{"compound": "RhCo₄", "space_group": "I4/m", "method": "GGA-PBEsol", "magnetic moment [μB/atom]": 1.5}
{"compound": "K₂Na₂PoTe", "space_group": "P4/nmm", "system": "superlattice with a 2 + 2 repeat", "method": "r²SCAN", "formation energy [eV/atom]": -1.1}
{"compound": "L10 VPt", "experimental value": "volume = 14.08 Å³/atom (diffraction)", "method": "LDA", "volume [Å³/atom]": 13}
{"compound": "InGa₃P₂As₂", "space_group": "P-4m2", "method": "GFN1-xTB (tight binding)", "volume [Å³/atom]": 24}
{"compound": "W3Au", "space_group": "Pm-3n", "method": "GGA-PBEsol", "volume [Å³/atom]": 16}
{"compound": "BaCa2Zn2Cd2", "space_group": "R-3m", "method": "r²SCAN", "density [g/cm³]": 4.520, "mean distance to the nearest neighbour [Å]": 3.010, "lattice constant a [Å]": 4.775, "lattice constant c [Å]": 31.99, "mean distance from Cd to its 3 nearest neighbours [Å]": 2.757}
{"compound": "Sc₂TeS", "space_group": "R3m", "method": "GGA-PBEsol", "formation energy [eV/atom]": -1.6}
{"compound": "HfTiZnN", "space_group": "P2/m", "system": "superlattice with a 1 + 1 repeat", "method": "WC", "remark": "doubtful: it includes the strain energy of another functional's geometry", "formation energy [eV/atom]": -1.2}
{"compound": "CaSb2O4", "space_group": "C2/m", "method": "MACE-MPA-0 (machine-learned potential)", "remark": "doubtful: it relaxed to a cell whose proportions differ from the given one's by over 8%", "volume [Å³/atom]": 18}
{"compound": "BaSrMg₂Co₂Ga₄", "space_group": "P4/mmm", "system": "superlattice with a 1 + 1 repeat", "method": "MACE-MPA-0 (machine-learned potential)", "elastic constant C44 [GPa]": 19.19, "Poisson's ratio (Hill average)": 0.241, "longitudinal speed of sound in a polycrystal [km/s]": 4.506, "transverse speed of sound in a polycrystal [km/s]": 2.632, "elastic Debye temperature [K]": 310.7}
{"compound": "FeCo₂Pt₂Pd₃", "space_group": "P4/nmm", "system": "superlattice with a 2 + 2 repeat", "method": "MACE-MPA-0 (machine-learned potential)", "bulk modulus [GPa]": 198}
{"compound": "NbPtGe", "space_group": "Pnma", "method": "MS-PBEl", "remark": "doubtful: it includes the strain energy of another functional's geometry", "formation energy [eV/atom]": -0.6}
{"compound": "Zn₂In₂As₂SeS", "space_group": "Pm", "system": "superlattice with a 2 + 2 repeat", "method": "HSE", "formation energy [eV/atom]": -0.6}
{"compound": "Cr3Si-type Nb₃Rh", "method": "GGA-PBEsol", "density of states within about 0.4 eV of the Fermi level [states/eV per atom]": 0.912}
{"compound": "V₂GaC MAX phase", "method": "PBEsol+DMFT", "largest lasting moment of a d shell in the paramagnet [μB]": 0.137, "largest instantaneous moment of a d shell [μB]": 1.795, "mass enhancement of the quasiparticles": 1.215}
{"compound": "LaNbVSi₂C", "space_group": "P4/mmm", "system": "superlattice with a 2 + 2 repeat", "method": "WC", "remark": "doubtful: it includes the strain energy of another functional's geometry", "formation energy [eV/atom]": -0.6}
{"compound": "LiMgIr₄Sn₄", "space_group": "Pmm2", "system": "superlattice with a 1 + 1 repeat", "method": "optB88-vdW", "density of states within about 0.4 eV of the Fermi level [states/eV per atom]": 0.420}
{"compound": "ST12 Si", "experimental value": "Si (Fd-3m): refractive index = 3.42 (at 4000 nm)", "method": "TPSS", "onset of strong absorption (10 per μm) [eV]": 1.814, "reflectance at 589 nm [%]": 60.33, "refractive index at 589 nm": 7.289, "extinction coefficient at 589 nm": 2.190, "refractive index at 193 nm": 0.762, "extinction coefficient at 193 nm": 2.795}
{"compound": "V₄C₂SnGe", "space_group": "P-3m1", "system": "superlattice with a 2 + 2 repeat", "method": "PET-MAD-S 1.6 (machine-learned potential)", "formation energy [eV/atom]": -0.5}
{"compound": "Ta₂Zr₂In₂AlGa", "space_group": "P4mm", "system": "superlattice with a 1 + 1 repeat", "method": "SCAN", "volume [Å³/atom]": 19}
{"compound": "Y₂SiGe", "space_group": "C2/m", "system": "superlattice with a 2 + 2 repeat", "method": "GGA-PBEsol", "volume [Å³/atom]": 22}
{"compound": "Sc4InGaS2", "space_group": "P-3m1", "system": "2 + 2 superlattice", "method": "GGA-PBEsol", "volume [Å³/atom]": 20}
{"compound": "Mo₂CoNi", "space_group": "I4/mmm", "method": "GGA-PBEsol", "magnetic moment [μB/atom]": 0.1}
{"compound": "IrSnS", "space_group": "P2₁/c", "method": "PET-OMat-S (machine-learned potential)", "volume [Å³/atom]": 19}